Calculated properties

PBE run on SnGeSiS6 (Cc), at 1 GPa finished: volume = 24.5 Å³ per atom
PBE run on TiTaGe2 (R-3m) finished: resistivity times mean free path, ρλ (in the basal plane) = 12.88 10⁻¹⁶ Ω m², resistivity times mean free path, ρλ (along c) = 15.03 10⁻¹⁶ Ω m²
MACE-MPA-0 (machine-learned potential) run on hexagonal Al3V3As8 (P-6) finished: volume = 26.0 Å³ per atom
Tersoff (force field) run on SiO2 (P213) finished: volume = 16.0 Å³ per atom [expt.: volume = 15.29 Å³/atom (diffraction)]
SevenNet-0 (machine-learned potential) run on Cu2Co3 (P-3m1) finished: elastic constant C11 = 163.2 GPa, elastic constant C12 = 201.4 GPa, elastic constant C13 = 93.49 GPa, elastic constant C33 = 321.1 GPa, elastic constant C44 = -15.02 GPa
PBEsol run on monoclinic ordered Sn0.5Si0.5O2 (P2_1/c), under uniaxial strain of +1% in the [100] direction finished: hole mass (harmonic mean over directions) = 1.410 m_e, energy relative to the unstrained cell = 0.651 meV/atom, uniaxial stress, positive in tension = 2.399 GPa
PBE+U run on orthorhombic Ba4Co6SeO16 (Fmm2) finished: volume = 18.3 Å³ per atom
r2SCAN run on face-centered cubic platinum, at 5 GPa finished: calculated band gap = 0.00 eV [expt.: Pt (Fm-3m) at ambient pressure: band gap = 0 eV (a metal, no gap)]
r2SCAN run on ZnAl2Se4 (I-4), -1% uniaxial strain along [001] finished: lowest optical phonon at the zone centre (negative if imaginary) = 85.48 cm⁻¹
GFN1-xTB (tight binding) run on rhombohedral B2NP (R3m), biaxially strained by +1% in the (0001) plane finished: lowest optical phonon at the zone centre (negative if imaginary) = 281.2 cm⁻¹
PBE run on monoclinic yttrium oxyorthogermanate (C2/c), biaxially strained by +1.2% in the (100) plane finished: calculated band gap = 4.30 eV
PBE run on Ga2AlPAs2 (Imm2), +1% biaxial strain in the (001) plane, other dimensions held (remark: doubtful) finished: mean electronic relative permittivity = 11.82, long-wavelength refractive index (mean over directions) = 3.438